Simulation summary

Si2CGe (I-42d), -1.5% biaxial strain in the (100) plane / PBEsol / c-axis length 9.475 Å / density ρ 3.994 g cm⁻³ / nearest-neighbor distance averaged over all atoms 2.033 Å / distance from germanium to the closest atom in its first coordination shell 2.351 Å / first-shell Ge bond distance (max.) 2.355 Å / out-of-plane strain normal to (100) 1.120 %
Co<sub>3</sub>Ni<sub>3</sub>Sb<sub>2</sub> (P4mm), uniaxially strained by +1% along [100] / PBEsol / c-axis length 7.289 Å / density ρ 10.06 g cm⁻³ / nearest-neighbor distance averaged over all atoms 2.570 Å / distance from cobalt to the closest atom in its first coordination shell 2.556 Å / first-shell Co bond distance (max.) 2.605 Å / average strain perpendicular to the loading direction -0.317 %
Ag<sub>2</sub>CdSn (P3m1), under biaxial strain of +1.5% in the (10-10) plane / PBE / c-axis length 9.922 Å / density ρ 8.599 g cm⁻³ / nearest-neighbor distance averaged over all atoms 2.956 Å / distance from tin to the closest atom in its first coordination shell 3.090 Å / first-shell Sn bond distance (max.) 3.399 Å / out-of-plane strain normal to (10-10) -2.880 %
RbAu<sub>5</sub> (P6/mmm) / r2SCAN (remark: doubtful) / c-axis length 4.464 Å [experiment: a = 5.76, c = 4.448 Å (diffraction)]